Computed values

Calculations on zinc telluride with PBE+D3(BJ) yield a V/N of 28 Å³ per atom. When it is measured, the volume is 28.22 Å³/atom (diffraction). With DFT-LDA, we obtain for HfZr2S6 in No. 164 ((0001) plane strained biaxially by -4.5%) a V/N of 19 Å³ per atom. With rev-vdW-DF2, we obtain for Ge2InGaTe5 in P3m1 a V/N of 28 Å³ per atom. With CHGNet 0.3.0 (machine-learned potential), we obtain for NiCu in No. 221 (at 12 GPa) a V/N of 11 Å³ per atom. Calculations on Cd4SeTe3 in No. 8 ((100) plane strained biaxially by -2.4%) with Stillinger-Weber (force field) yield a V/N of 31 Å³ per atom. Calculations on Al2SbAs in No. 156 with GGA-PBE yield a V/N of 27 Å³ per atom. With SevenNet-l3i5 (machine-learned potential), we obtain for CoPtPdNi in No. 65 (+0.5% axial strain in the [001] direction) a V/N of 14 Å³ per atom. Calculations on beta-gallium monoselenide in No. 194 with RPBE+D3 yield a V/N of 25 Å³ per atom. In experiments on GaSe (P63/mmc), the volume is 24.13 Å³/atom (diffraction).